First-principles data

r²SCAN predicts that Ti4VCN4 in Immm (-1.5% biaxial strain in the (001) plane) has a V/N of 9.3 Å³ per atom.
MACE-MPA-0 (machine-learned potential) gives Sn3Si5 in P-43m (under uniaxial strain of +2.4% in the [111] direction) a V/N of 26.0 Å³ per atom.
GGA-PBEsol predicts that fluorite-type lanthanum dihydride in Fm-3m (relaxed from the fluorite structure) has a V/N of 14.6 Å³ per atom. In the lab, LaH2 (Fm-3m) shows a volume of 15.17 Å³/atom (diffraction).
MEAM (force field) gives MnFe3 in C2/m a V/N of 11.9 Å³ per atom.
LDA gives W2ReO9 in Cmmm (under uniaxial strain of +0.75% in the [100] direction) a V/N of 13.3 Å³ per atom.
GGA-PBE predicts that HoVGe in Pnma has a V/N of 19.6 Å³ per atom.
PBE+D3(BJ) gives SbVSe4 in P-6m2 (under biaxial strain of -2% in the (0001) plane) a V/N of 21.7 Å³ per atom.
GFN1-xTB (tight binding) gives anatase (titania) (under biaxial strain of -3% in the (001) plane) a V/N of 10.1 Å³ per atom. In experiments on unstrained TiO2 (I41/amd), the volume is 11.35 Å³/atom (298 K, diffraction).
r²SCAN predicts that cubic BaSnO3 in Pm-3m (+3% biaxial strain in the (111) plane) has a V/N of 14.8 Å³ per atom. As measured, unstrained BaSnO3 (Pm-3m) has a volume of 13.87 Å³/atom (diffraction).
GGA-PBEsol predicts that NaCl-type tin monophosphide has a V/N of 21.0 Å³ per atom.
SevenNet-0 (machine-learned potential) gives cubic SrVO3 in Pm-3m (under biaxial strain of +1% in the (111) plane) a V/N of 12.1 Å³ per atom. In experiments on unstrained SrVO3 (Pm-3m), the volume is 11.35 Å³/atom (diffraction).
SevenNet-0 (machine-learned potential) predicts that Rb2PbSeSO6 in R-3m has a V/N of 19.2 Å³ per atom.
rSCAN gives BST50 (BaSrTi2O6) in Fm-3m a V/N of 12.3 Å³ per atom.
LDA predicts that osbornite (titanium mononitride) has a V/N of 9.1 Å³ per atom. Measurements on it find a volume of 9.49 Å³/atom (diffraction).
r²SCAN gives SrCaHf2O6 in P4/mmm a V/N of 13.8 Å³ per atom.
MACE-MPA-0+D3(BJ) (machine-learned potential) predicts that HfPtS2Se2 in P3m1 (under uniaxial strain of +1% in the [1-100] direction) has a V/N of 21.5 Å³ per atom.
CHGNet 0.3.0 (machine-learned potential) gives half-Heusler NiMnSb a V/N of 17.3 Å³ per atom. In experiments on NiMnSb (F-43m), the volume is 17.29 Å³/atom (diffraction).
GFN1-xTB (tight binding) predicts that PbSi4C7 in P-6 (under 1 GPa) has a V/N of 14.0 Å³ per atom.
r²SCAN gives Pd5NiGe3 in Amm2 (under biaxial strain of -2.4% in the (001) plane) a V/N of 14.3 Å³ per atom.
GGA-PBE gives PtIr3 in P2/m a V/N of 15.2 Å³ per atom.
rev-vdW-DF2 gives tungsten (W) in Im-3m a V/N of 15.9 Å³ per atom. Experimentally, it has a volume of 15.85 Å³/atom (diffraction).
GGA-PBEsol gives MgZnSc4O8 in F-43m (under uniaxial strain of -1.2% in the [001] direction) a V/N of 11.8 Å³ per atom.
LDA gives D023 zirconium trialuminide in I4/mmm (under 5 GPa) a V/N of 16.0 Å³ per atom. When ZrAl3 (I4/mmm) at ambient pressure is measured, the volume is 17.26 Å³/atom (diffraction).
EAM (force field) predicts that Co3Ag2Cu in P3m1 has a V/N of 13.5 Å³ per atom.
MACE-MPA-0 (machine-learned potential) predicts that InFeCrO4 in R3m has a V/N of 12.6 Å³ per atom.
vdW-DF-cx predicts that CdI2-type platinum diselenide (under 3 GPa) has a V/N of 19.8 Å³ per atom. As measured, PtSe2 (P-3m1) at ambient pressure has a volume of 20.18 Å³/atom (diffraction).
PET-OMat-S (machine-learned potential) gives Ru11Pt in Pmm2 (under uniaxial strain of +1.5% in the [100] direction) a V/N of 14.0 Å³ per atom.
GGA-PBEsol gives InGaO3 in R32 a V/N of 11.2 Å³ per atom. In the lab, InGaO3 (P63/mmc) shows a volume of 11.42 Å³/atom (diffraction).
GGA-PBE gives HfSi3O8 in P2 (+0.75% biaxial strain in the (001) plane) a V/N of 9.0 Å³ per atom.
GGA-PBEsol gives Au2GaAl3 in Pmmm (remark: doubtful: it relaxed to a cell whose proportions differ from the given one's by over 8%) a V/N of 18.8 Å³ per atom.
MACE-MPA-0 (machine-learned potential) predicts that AuAlO2 in R-3m has a V/N of 11.3 Å³ per atom.
GGA-PBE predicts that K4ZnP2 in R-3m has a V/N of 34.7 Å³ per atom. In the lab, it shows a volume of 34.53 Å³/atom (diffraction).